Computed values

1. Sn2Cu3Ir2Hf4ScGe3 (space group C2): r2SCAN density ρ 10.45 g cm⁻³, formation energy ΔE_cp relative to the most competing phases 69 meV atom⁻¹, energy of cohesion 5.51 eV per atom
2. Mg2Pd9Be7 (space group Cmmm): r2SCAN V/N 12.2 Å³/atom
3. In4GeTe4 (space group I-4): r2SCAN+rVV10 incompressibility 31 GPa
4. GdW17S36 (space group P-6m2): r2SCAN+rVV10 E_form -0.90 eV per atom
5. Sc2Hf3S9 (space group P-3m1): r2SCAN+rVV10 area-weighted mean surface energy from the Wulff construction 0.58 J/m2, percentage area of the main crystallographic form in the equilibrium habit 34 %, equilibrium crystal shape (ECS) flatness 2.28, elongation of the crystal's equilibrium form 1, equilibrium crystal shape (ECS) sphericity Ψ 0.82, E_form (5 nm NP) -1.800 eV per atom
6. Ta2ZrC2(01-18) slab (space group R-3m): r2SCAN surface energy σ 2.60 J/m2
7. W16NbTa15O87Te (space group R3m): r2SCAN+rVV10 E_form -2.61 eV per atom
8. Sc2MnO4 (space group Fd-3m): r2SCAN+U density ρ 4.01 g cm⁻³, formation energy ΔE_cp relative to the most competing phases 0 meV atom⁻¹
9. Y3PdCu (space group R3): r2SCAN V/N 24.3 Å³/atom
10. KVO3·H2O (space group Pnma): r2SCAN V/N 12.5 Å³/atom
11. Ti4CrO11 (space group P21/m): DD-r2SCANH calculated band gap 2.50 eV
12. Ca2Sr3Ba3Na2B6N12 (space group R-3m): an estimate of Ce³⁺'s light (PBEsol ΔSCF and a learned potential's force constants) estimated ΔE_Stokes(Ce³⁺) 0.33 eV, estimated PL linewidth of each Ce(III) doublet component at T = 300 K 244 meV